{"compound": "Ag₂HgSiTe₄", "space_group": "Pmn2₁", "method": "HSE06 hybrid DFT", "calculated least direct gap [eV]": 0.79}
{"compound": "Cs₂F₆RbY", "space_group": "P2₁/c", "measured": "Cs2F6RbY (Fm-3m): volume = 22.29 Å³/atom (diffraction)", "method": "r2SCAN meta-GGA", "volume [Å³ per atom]": 22.3}
{"compound": "Pd6Cu2B", "space_group": "P-3m1", "method": "r2SCAN meta-GGA", "density [g/cm³]": 10.45, "energy above competing phases [meV/atom]": 42, "cohesive energy [eV/atom]": 4.43, "states at Fermi level [per eV per atom]": 0.36}
{"compound": "Cr₂Fe₃Ge₂", "space_group": "R3m", "method": "DFT (PBE)", "density [g/cm³]": 7.94, "energy above competing phases [meV/atom]": 79, "cohesive energy [eV/atom]": 4.38, "states at Fermi level [per eV per atom]": 0.72}
{"compound": "Na2Sr2NCl3", "space_group": "R-3m", "method": "r2SCAN meta-GGA", "volume [Å³ per atom]": 22.4}
{"compound": "Ba₅I₄O₃", "space_group": "Imm2", "method": "r²SCAN+rVV10", "net moment [μB per atom]": 0.00}
{"compound": "NiSiV", "space_group": "Pnma", "method": "r2SCAN meta-GGA", "shear modulus [GPa]": 99, "Young's modulus [GPa]": 248}
{"compound": "FeCrO2(OH)2", "space_group": "Pm", "method": "r²SCAN+rVV10", "calculated band gap [eV]": 0.83}